When As2Mn2Sr (P-3m1) is calculated with LAK, the mean atomic volume is 24.4 Å³ per atom. We ran optB86b-vdW on tetragonal F4LiY and found that its mean atomic volume is 12.0 Å³ per atom. Experimentally, F4LiY (I41/a) has a volume of 11.93 Å³/atom (diffraction). We ran vdW-DF2 on CuK2NbS4 (Fddd) and found that its mean atomic volume is 27.9 Å³ per atom. Measurements on it find a volume of 26.50 Å³/atom (diffraction). We ran HSEsol on orthorhombic GeS (Pnma) and found that its mean atomic volume is 20.1 Å³ per atom. Experimentally, it has a volume of 20.48 Å³/atom (diffraction).